DFT results

SnSiO4 [P3121]
functional: MPB, on r2SCAN with the gap of HSE06
lower wavelength bound of a waveguide's anomalous-dispersion regime: 718 nm

NaY(SeO3)2 [R3]
functional: r2SCAN+rVV10
volume: 14.8 Å³/atom
measured: NaY(SeO3)2 (Pna21): volume = 14.68 Å³/atom (diffraction)

La2RuRh4B4 [Fmmm], (011) surface
functional: r²SCAN
surface energy per unit area: 1.94 J m⁻²

Y2Pt3Ge5 [Cmc21]
functional: r²SCAN
shear modulus μ: 52 GPa
Young modulus: 136 GPa

Mg3Te2Se [Cc]
functional: G0W0 with spin-orbit coupling
calculated band gap Eg: 3.85 eV

YZrB4 [P6/mmm]
functional: linear response in r2SCAN
electron-phonon mass enhancement parameter λ: 0.28

Sc4GeSe3 [C2/m]
functional: r²SCAN
B0: 83 GPa

MgAgAs-type TiPtGe
functional: HSE
minimum vertical separation between the two lowest conduction bands near the CBM (HSE06, up to 5 eV): 0.02 eV

MgTi5N6 [C2/m]
functional: r²SCAN
magnetic moment: 0.00 Bohr magnetons per atom

Zr2O [P-3m1]
functional: anisotropic Eliashberg theory in r2SCAN
Tc (anisotropic Eliashberg, r2SCAN, any SOC correction included): 0.2 K

Ag3TaSe4 [P-43m]
functional: r2SCAN+rVV10
total (electronic + ionic) dielectric constant: 5.5

MgCd2ZnTe4 [I-4]
functional: an optimally tuned hybrid (PBE-based)
short-range HFX fraction αSR (tuned): 36.5 %
Wannier spread Ω of the orbital used for tuning: 3.46 Å²

NiAsO3 [P-31m], temperature: 300
functional: r2SCAN+U
remark: without scattering by spins
largest principal value of the r2SCAN+U BTE lattice thermal conductivity tensor at 300 K: 21.23 W/m-K
κl,avg (300 K, isotopically pure, BTE, r²SCAN+U): 19.23 W/m-K
κL along a at 300 K (BTE, r2SCAN+U): 21.23 W/m-K
b-axis κL at 300 K from the phonon BTE with r2SCAN+U: 21.23 W/m-K
κph ∥ c (300 K, BTE, r2SCAN with Hubbard U): 14.72 W/m-K

lanthanum magnesium titanate [P2_1/c]
functional: AMSET without the carriers' screening of phonons (r2SCAN's bands fitted to HSE06's, with spin-orbit coupling)
ratio of POP to total scattering rate for holes in the pristine crystal at T = 300 K: 96 %
ratio of the maximum p-type power factor along the best axis to the worst-axis power factor at the same carrier concentration (AMSET, 300 K): 3.3
maximum p-type power factor along the best axis at 300 K from AMSET: 5.8 μW/(cm K²)
p-type conductivity at p = 10¹⁹ cm⁻³ and 300 K (AMSET): 12 S/cm
hole mobility at p = 10¹⁹ cm⁻³ and 300 K (AMSET): 8 cm²/Vs

Ba2CuO3 [Immm]
functional: r2SCAN+rVV10
volume: 16.8 Å³/atom

Ag2BeSiS4 [I-4]
functional: r2SCANh
calculated band gap Eg: 3.39 eV

Na3LaO3 [Pm-3m], (100) surface
functional: r²SCAN
surface energy per unit area: 0.51 J m⁻²

Ti6CN3 [P21/m]
functional: r²SCAN
formation energy: -1.39 eV per atom

BaIrIn6 [Immm], (010) surface
functional: r²SCAN
surface energy per unit area: 0.65 J m⁻²

coesite (silica) [C2/c]
functional: HSE
calculated direct gap Eg^dir: 7.99 eV
measured: SiO2 (P42/mnm): optical gap = 8.75 eV (single crystal, 290 K, optical absorption threshold)

Ca3SnF2 [Cmcm]
functional: strained cells' stresses (r2SCAN)
P-wave modulus (AMSET input): 83 GPa

TeSO5 [P-1], (101) surface
functional: r²SCAN
ionization potential (IP): 8.12 eV

CaIr2Ge2 [I4/mmm]
functional: the Boltzmann equation for a metal (r2SCAN, scaled by Ziman's formula, with PBEsol's spin-orbit correction)
ρph(77 K) from Ziman's formula (r2SCAN, with any SOC correction): 2.82 μΩ-cm

HgTeO4 [P2/c]
functional: HSE06, of the electrons alone, at long wavelengths
linear birefringence: 0.271
refractive index n: 1.915